First-principles data

r2SCAN+D3(BJ) run on C6H3F3 (C2/c) finished: computed direct band gap = 4.823 eV
HSE06+D3 run on CF2OS (P2_1/c), -0.75% biaxial strain parallel to (010) finished: a = 5.764 angstrom, b = 9.394 angstrom, lattice constant c = 6.645 angstrom, ρ = 2.010 g/cm³, average nearest-neighbor distance = 1.381 angstrom, minimum first-shell coordination distance d_min of C = 1.188 angstrom
PBEsol+DMFT run on PtCo3Pd (Imm2), on the lattice of FeCo3Pd finished: maximum long-time d-shell magnetic moment in the paramagnetic phase = 1.034 μB, largest instantaneous d-shell magnetic moment = 1.697 μB, quasiparticle mass enhancement factor m*/mb = 2.423
HSE06 hybrid DFT run on Sc2AgZn (Cmcm) (remark: doubtful: it includes the strain energy of another functional's geometry) finished: ΔHf = -0.3 eV/atom
vdW-DF3-opt1 run on Y5SbBi4 (I4/m) finished: mean atomic volume = 30 A^3/atom
DFT (PBEsol) run on Ti2HfS4Se2 (P-3m1) finished: DOS near EF (about ±0.2 eV) = 0.190 states/eV per atom
MACE-MPA-0 (machine-learned potential) run on Sc2GaAlN4 (I-4) finished: lowest zone-center optical phonon frequency (negative if imaginary) = 196.5 cm^-1
DFT (PBEsol) run on PbMnMgF6 (P312) finished: largest atomic spin magnetic moment = 4.535 μB, E_MCA (positive: easy axis, negative: easy plane) = -0.006 meV/atom, magneto-crystalline anisotropy energy (MAE) per volume (positive values favour an easy axis) = -0.071 MJ/m³, orbital magnetic moment μL of the most magnetic species = 0.001 μB
r2SCAN meta-GGA run on ordered GaP0.5As0.375Sb0.125 (P3m1), [11-20] axis strained uniaxially by +1% finished: a = 3.957 angstrom, lattice constant c = 26.11 angstrom, ρ = 4.791 g/cm³, average nearest-neighbor distance = 2.403 angstrom, ⟨ε⊥⟩ = -0.234 %
PET-OMAD-S (machine-learned potential) run on ordered Sn3PbTe0.5Se3.5 (I4/mmm) finished: ΔHf = -0.4 eV/atom
r2SCAN meta-GGA run on Sn2LaTaO6 (R-3) finished: photon energy at which the absorption coefficient reaches 10 μm⁻¹ = 3.404 eV, reflectance at 589 nm = 18.85 %, n(589 nm) = 2.535, k at 589 nm = 0.000, n(193 nm) = 2.254, k at 193 nm = 1.617
SevenNet-0 (machine-learned potential) run on Mn4FeNi3 intermetallic (Pmmm), [010] axis strained uniaxially by -1% finished: strain energy Es = 0.590 meV/atom, longitudinal stress in uniaxial tension (+) or compression (−) = -1.529 GPa
HSE06 hybrid DFT run on cadmium zirconate (CdZrO3) (Pnma), cell parameters taken from CaZrO3 finished: computed bandgap energy = 4.1 eV
DFT (PBEsol) run on WSnO4 (Pnna), +3.6% shear strain between [010] and [001] finished: hole eff. mass (directional harmonic avg.) = 1.409 m0, strain energy Es = 3.349 meV/atom, shear stress τ = 2.185 GPa
HSE06 hybrid DFT run on indium telluride In5Te6 (C2/m), -3% biaxial strain parallel to (010) finished: DOS near EF (about ±0.4 eV) = 0.257 states/eV per atom, strain energy Es = 11.74 meV/atom, average in-plane stress (tensile positive) = -2.078 GPa
r2SCAN meta-GGA run on MgHg3STe3 (Amm2) finished: a = 4.535 angstrom, b = 9.046 angstrom, lattice constant c = 12.72 angstrom, ρ = 6.622 g/cm³, average nearest-neighbor distance = 2.686 angstrom
r2SCAN-L run on Cd7Cu intermetallic (Cmmm) finished: DOS near EF (about ±0.2 eV) = 0.285 states/eV per atom
r2SCAN+D3(BJ) run on C14H6Br2O2 (P-1), at 8 GPa finished: mean atomic volume = 9 A^3/atom [measured: C14H6Br2O2 (P-1) at ambient pressure: volume 11.91 Å³/atom (100 K, diffraction)]
PBEsol+SOC run on ZrNi8 intermetallic (I4/mmm) finished: DOS near EF (about ±0.2 eV) = 1.352 states/eV per atom, largest atomic spin magnetic moment = 0.289 μB, largest absolute orbital contribution to an atom's magnetic moment = 0.024 μB
WC run on InZnAsSe (R3m) finished: modulus of rigidity (Hill average) = 26.05 GPa, Young's modulus (Voigt–Reuss–Hill average) = 68.06 GPa, elastic stiffness constant C11 = 98.97 GPa, elastic stiffness constant C12 = 41.11 GPa, elastic stiffness constant C13 = 35.14 GPa, elastic stiffness constant C33 = 106.9 GPa
DFT (PBEsol) run on tungsten vanadium oxide WV3O8 (Cmmm), -2% biaxial strain parallel to (001) finished: computed bandgap energy = 0.0 eV
GAM run on ordered NbPd2In0.5Ga0.5 (Pmmm) finished: mean atomic volume = 17 A^3/atom
r2SCAN meta-GGA run on ordered In0.75Al0.25P0.5Sb0.5 (P3m1) finished: ρ = 4.881 g/cm³, average nearest-neighbor distance = 2.590 angstrom, a = 4.310 angstrom, lattice constant c = 14.31 angstrom, average of the 4 shortest interatomic distances from the P site = 2.560 angstrom
r2SCAN+D4 run on C11H13ClN2O (P-1), [100] axis strained uniaxially by +1% (remark: doubtful) finished: electron effective mass = 5.14 m0